Computed values

Compound  Space group  Case  Functional  Remark  Result  experimental value
Ga4CO4  Cmc21  -  SevenNet-l3i5 (machine-learned potential)  -  shear modulus (Hill average) 44.21 GPa; Young's modulus (Hill average) 116.2 GPa; Poisson's ratio (Hill average) 0.314; longitudinal speed of sound in a polycrystal 5.934 km/s; transverse speed of sound in a polycrystal 3.092 km/s; elastic Debye temperature 425.8 K  -
SrCaO4  C2  -  AM05  -  hole mass (harmonic mean over directions) 1.477 m_e; shear modulus (Hill average) 40.83 GPa; Young's modulus (Hill average) 105.6 GPa; Poisson's ratio (Hill average) 0.293; longitudinal speed of sound in a polycrystal 6.034 km/s  -
BaCu₂O₂  I4₁/amd  +1% uniaxial strain along [100]  PBEsol  -  mean electron mass 0.34 m_e  -
Mg₄NiRhFe₂Sb₄  I222  -  PET-OMat-S (machine-learned potential)  -  lowest optical phonon at the zone centre (negative if imaginary) 74.36 cm⁻¹  -
Ga2Te5  I4/m  +1.12% shear strain between [001] and [100]  AM05  doubtful  hole mass (harmonic mean over directions) 0.304 m_e  -
BaTi2PbO6  P4/mmm  -  HSE06  -  calculated band gap 3.13 eV  -
TaAsP  P2/c  -1.6% uniaxial strain along [010]  PBEsol  doubtful: the k-mesh, or the interpolation on it, may be too coarse  energy relative to the unstrained cell 2.623 meV/atom; uniaxial stress, positive in tension -3.497 GPa  -
SrLi₂Cu  Cmcm  -  PET-OMat-S (machine-learned potential)  -  volume 23.9 Å³/atom  -
C₆H₆O₄  P2₁  at 1 GPa  optB88-vdW  -  mean electron mass 2.19 m_e  -
Hf5Mn4Fe  P4/mmm  -  PBEsol+DMFT  -  largest lasting moment of a d shell in the paramagnet 0.674 μB; largest instantaneous moment of a d shell 1.996 μB; mass enhancement of the quasiparticles 1.528  -
AlB₂N₃  P3̄m1  -  r²SCAN+D3(BJ)  -  calculated smallest direct gap 1.098 eV  -
SbAuF₆  Fm3̄m  -  PBEsol  -  volume 20.4 Å³/atom  -
Pt₅PbP  P4/mmm  -  PBEsol  -  volume 16.2 Å³/atom  -
SnMoSSe3  Pm  -  r²SCAN+rVV10  -  density 5.718 g/cm³; mean distance to the nearest neighbour 2.515 Å; lattice constant a 5.871 Å; lattice constant b 3.556 Å; lattice constant c 6.734 Å; β of the conventional cell 92.14 °  -
FeN₃O₃Br  P6₃mc  at 2 GPa  HSE06+D3  -  change in volume -12.79 %  -
SrCr₂V₂O₈  P1  -  PBE+U  -  energy of formation -2.52 eV/atom  -
MgScIr₄  F4̄3m  on the lattice of MgYIr4  HSE12s  -  density of states within about 0.2 eV of the Fermi level 0.681 states/eV per atom  -
BeHg₂ZnTe₄  P4̄m2  -  HSE06  -  calculated smallest direct gap 1.180 eV; shear modulus (Hill average) 21.48 GPa; Young's modulus (Hill average) 55.89 GPa; elastic constant C11 78.22 GPa; elastic constant C12 22.98 GPa; elastic constant C13 37.73 GPa  -
MgSnZnSe3  P3m1  -  PET-OMat-S (machine-learned potential)  -  energy of formation -0.65 eV/atom  -
orthorhombic tridymite (SiO₂)  C222₁  +1.6% biaxial strain in the (010) plane  HSE06  doubtful: two programs disagree under PBEsol  strain normal to the (010) plane -0.357 %  -
RbPbCl₃  R3̄  -  HSE06  -  lattice constant a 7.755 Å; lattice constant c 21.43 Å; density 3.561 g/cm³; mean distance to the nearest neighbour 2.927 Å; shortest distance from Rb to its first shell of neighbours 3.262 Å; longest distance from Rb to its first shell of neighbours 3.387 Å  -
Rb₄ZrTiAs₄  I222  on the lattice of Rb4ZrTiSb4  r2SCAN  -  bulk modulus 5 GPa  -
Li7NbO6  R3  -  rVV10  -  mean electron mass 2.54 m_e  -
Al₈As₇Sb  I4̄2m  -  PBEsol+D3(BJ)  doubtful: it includes the strain energy of another functional's geometry  energy of formation -0.31 eV/atom  -
Ti₇Ni₆  R3̄m  +1.5% biaxial strain in the (0001) plane, other dimensions held  HSE06  -  density of states within about 0.4 eV of the Fermi level 0.840 states/eV per atom; energy relative to the unstrained cell 6.890 meV/atom; mean in-plane stress, positive in tension 5.303 GPa  -
CsCaP  P4/nmm  -  r²SCAN+D4  -  energy of formation -0.95 eV/atom  -
HfTa₄MoSi₄  P4/m  -  BEEF-vdW  -  energy of formation -0.54 eV/atom  -
V₂Cr₄C₃N₃  P3m1  -  r2SCAN  -  volume 8.3 Å³/atom  -
La2TiNiO6  R-3  -  r2SCAN  doubtful  hole mass (harmonic mean over directions) 0.896 m_e  -
Sr4CuAuAs2  P4/mmm  P4/mmm order with 67% unlike pairs  HSE06  doubtful  density of states within about 0.4 eV of the Fermi level 0.225 states/eV per atom  -
AgAlS₂  Fdd2  -  TASK  -  calculated band gap 3.53 eV  AgAlS2 (I-42d): band gap = 3.19 eV (single crystal, 300 K, thermoreflectance)
Ti₄NiRh  P4/mmm  -3% biaxial strain in the (001) plane  r2SCAN  -  lattice constant a 2.938 Å; lattice constant c 10.12 Å; density 6.712 g/cm³; mean distance to the nearest neighbour 2.627 Å; shortest distance from Rh to its first shell of neighbours 2.656 Å; longest distance from Rh to its first shell of neighbours 2.656 Å  -